Crystal & Space group & Theory & Bulk elastic modulus [GPa] & measured \\
\hline
cesium antimony bromide & P-3m1, trigonal & r2SCAN+rVV10 & 16 & bulk modulus 13.1 GPa (trigonal layered halide perovskite, powder, high-pressure synchrotron XRD) \\
cattierite (cobalt disulfide) & - & r2SCAN & 116 & bulk modulus 94 GPa (X-ray diffraction in a diamond anvil cell) \\
PaMn3Ni2 & Amm2, orthorhombic & r2SCAN & 114 & - \\
CdGa6GeAs8 & P-42m, tetragonal & r2SCAN & 69 & - \\
CoPtIn & Cmcm, orthorhombic & r2SCAN & 145 & - \\
Mn2FeN2 & I4/mmm, tetragonal & r2SCAN & 147 & - \\
KPd2Cu3 & P6/mmm & r2SCAN & 90 & - \\
Lu2TaMnC3 & Cm & r2SCAN & 132 & - \\
Ca4Y4Mn2Fe2GaZr3O24 & Cc & r2SCAN & 177 & - \\
Co5AlSi2 & Immm, orthorhombic & PBEsol & 224 & - \\
ThOsTa2O3 & Cmme, orthorhombic & r2SCAN & 213 & - \\
HfTiReAu & P4/nmm, tetragonal & r2SCAN & 193 & - \\
manganese hexafluorotitanate & R-3, rhombohedral & r2SCAN+U & 13 & - \\
spinel cobalt ferrite & Fd-3m, cubic & r2SCAN+U & 183 & bulk modulus 185.7 GPa (single crystal, from measured single-crystal elastic constants) \\
double perovskite La2NiIrO6 & - & r2SCAN+U & 172 & - \\
CoTi2Se4 & C2/m, monoclinic & r2SCAN & 71 & - \\